Computed values

compound; space group; functional; mean atomic volume [Å^3/atom]; lab value
Rb3Co2PaO6; C2/m; r2SCAN+U; 15.2; -
Y3Rh3Si2; Pnma; r²SCAN; 19.2; -
La5In2; C2/c; r²SCAN; 33.5; -
potassium hexafluorotitanate(IV); P63mc; r²SCAN; 14.9; K2TiF6 (P-3m1): volume = 14.63 Å³/atom (diffraction)
MnWN2; Pbcm; r²SCAN; 10.2; -
C6H4N6O8Pb3; C2/c; r2SCAN+rVV10; 11.0; volume = 11.36 Å³/atom (293 K, diffraction)
Mo2Zn9Al3; P-3m1; r²SCAN; 15.8; -
Na3Ag3Sb2; R-3m; r2SCAN+rVV10; 25.3; -
Li4Sm3DyTe8; R-3m; r2SCAN+rVV10; 29.1; -
Y2SiB3; Fmmm; r²SCAN; 13.7; -
MnThBr6; P-31m; r2SCAN+U+rVV10; 34.0; -
Y4Ag2GaAl; R-3m; r²SCAN; 23.8; -
KPb2NpBr8; P2/m; r2SCAN+U; 38.1; -
OsAsTe; P21/c; r²SCAN; 20.1; -
Sc4InGeC2; P-6m2; r²SCAN; 17.6; -
Sr2CaPbBr8; P2/m; r2SCAN+rVV10; 35.6; -